Computed values

At the r²SCAN level, Rh4Co3Li in Im-3m, no. 229 shows a volume per atom of 12.8 Å³/atom.
According to GGA-PBE, MoTiC2 in R-3m, no. 166 has a volume per atom of 10.2 Å³/atom.
At the r2SCAN+rVV10 level, CoTeI in Pmmn shows a volume per atom of 26.2 Å³/atom.
According to r2SCAN+U, Fe2Mn4ZnO7 in C2/m, no. 12 has a volume per atom of 10.6 Å³/atom.
At the r²SCAN level, FeTh2N4 in I4/mmm shows a volume per atom of 14.2 Å³/atom.
At the r2SCAN+D4 level, SbBr2F in Ama2, no. 40 shows a volume per atom of 28.9 Å³/atom.
According to r²SCAN, HgNiF6 in R-3 has a volume per atom of 12.6 Å³/atom.
At the r²SCAN level, ZnHf2Sb2 in Immm, no. 71 shows a volume per atom of 21.5 Å³/atom.
At the r2SCAN+rVV10 level, AcLi3I6 in C2, no. 5 shows a volume per atom of 35.5 Å³/atom.
According to r²SCAN, NiFeP in F-43m, no. 216 (spin-restricted) has a volume per atom of 11.4 Å³/atom.
According to GGA-PBE, ZnCo2Ce in Fm-3m, no. 225 has a volume per atom of 15.4 Å³/atom.
At the r2SCAN+U level, BaYCuFeO5 in P4mm shows a volume per atom of 12.9 Å³/atom.
At the r2SCAN+U level, cobaltous oxide (CoO) in C2/m, no. 12 shows a volume per atom of 9.7 Å³/atom. Experiment gives CoO (Fm-3m) a volume of 9.71 Å³/atom (diffraction).
At the r²SCAN level, MgPdAs in Pnma shows a volume per atom of 17.2 Å³/atom.
According to r²SCAN, ScNiZn in Cmcm has a volume per atom of 15.3 Å³/atom.
According to HSE, Rb2KAlF6 in Fm-3m has a volume per atom of 16.6 Å³/atom.
According to r2SCAN+rVV10, boron fluoride oxide (BOF) in P63/m, no. 176 has a volume per atom of 8.7 Å³/atom.
According to HSE, rutile CrO2 in P42/mnm has a volume per atom of 9.3 Å³/atom. Experiment gives it a volume of 9.50 Å³/atom (diffraction).
At the r²SCAN level, ZnRh8 in I4/mmm, no. 139 shows a volume per atom of 13.8 Å³/atom.
According to r2SCAN+rVV10, NiTlCl3 in R-3m, no. 166 has a volume per atom of 22.7 Å³/atom.
At the GGA-PBE level, SnAuLa in F-43m, no. 216 (spin-restricted) shows a volume per atom of 28.6 Å³/atom.
According to r²SCAN, RbAs3F10 in Cm, no. 8 has a volume per atom of 18.9 Å³/atom.
According to r2SCAN+U, AlSc2FeO6 in Pmn21, no. 31 has a volume per atom of 10.7 Å³/atom.
According to r²SCAN, cubic strontium molybdenum trioxide has a volume per atom of 12.7 Å³/atom.
At the r²SCAN level, AlB2-type chromium diboride (spin-restricted) shows a volume per atom of 7.4 Å³/atom. In experiments on CrB2 (P6/mmm), the volume is 7.82 Å³/atom (diffraction).
According to r²SCAN, Ru4Ca3Ge4 in I-43m, no. 217 has a volume per atom of 19.6 Å³/atom.
At the r²SCAN level, Al2Ba3Ge3 in Cmcm, no. 63 shows a volume per atom of 31.9 Å³/atom.
At the r²SCAN level, TiZrGe in P4/nmm, no. 129 shows a volume per atom of 18.2 Å³/atom.
At the r2SCAN+rVV10 level, dicesium selenide (Cs2Se) in Fm-3m, no. 225 shows a volume per atom of 48.5 Å³/atom.
At the r²SCAN level, OsLiO2F2 in I41md, no. 109 shows a volume per atom of 10.5 Å³/atom.
At the r²SCAN level, PdMnThGe2 in I-4m2, no. 119 shows a volume per atom of 18.9 Å³/atom.
At the r²SCAN level, Ba2PCl in R-3m, no. 166 shows a volume per atom of 35.6 Å³/atom. Measurements on Ba2PCl (R-3m) find a volume of 35.15 Å³/atom (diffraction).